According to revPBE, B1 CTi has a volume of 10.3 Å³ per atom. Experiment gives it a volume of 10.13 Å³/atom (diffraction).

At the PBE+D3(BJ) level, Al2BGaN4 [Cm] shows a volume of 9.5 Å³ per atom.

At the rVV10 level, trigonal GeSb4Te7 (-2.4% equibiaxial strain in (0001)) shows a volume of 32.4 Å³ per atom.

According to PET-OMat-S (machine-learned potential), 15R-SZn (initial symmetry R3m, configuration 2) has a volume of 20.2 Å³ per atom. Measurements on it find a volume of 19.85 Å³/atom (15-layer polytype, diffraction).

At the PBEsol level, CaCuP [P63/mmc] (uniaxial strain ε = -3% along [0001]) shows a volume of 17.5 Å³ per atom.

At the vdW-DF-cx level, Mo3S6Se2W [Pmm2] shows a volume of 18.4 Å³ per atom.

At the PBE level, Ba2O6SnTi [P4/mmm] (-2% equibiaxial strain in (001)) shows a volume of 13.5 Å³ per atom.

At the PBEsol level, PSc [P63/mmc] shows a volume of 18.4 Å³ per atom. In experiments on PSc (Fm-3m), the volume is 18.74 Å³/atom (diffraction).

At the PBE+U level, AsBCo3O7 [Cm] shows a volume of 11.8 Å³ per atom.

At the PBE level, AsBrCd2 [P3m1] (+0.5% equibiaxial strain in (0001)) shows a volume of 33.3 Å³ per atom.

According to PBEsol, Ca4CdLi2Zn [R-3m] (+3% equibiaxial strain in (0001)) has a volume of 28.0 Å³ per atom.

At the PBE+rVV10L level, L10 FeNi [P4/mmm] shows a volume of 11.2 Å³ per atom. In experiments on FeNi (P4/mmm), the volume is 11.49 Å³/atom (diffraction).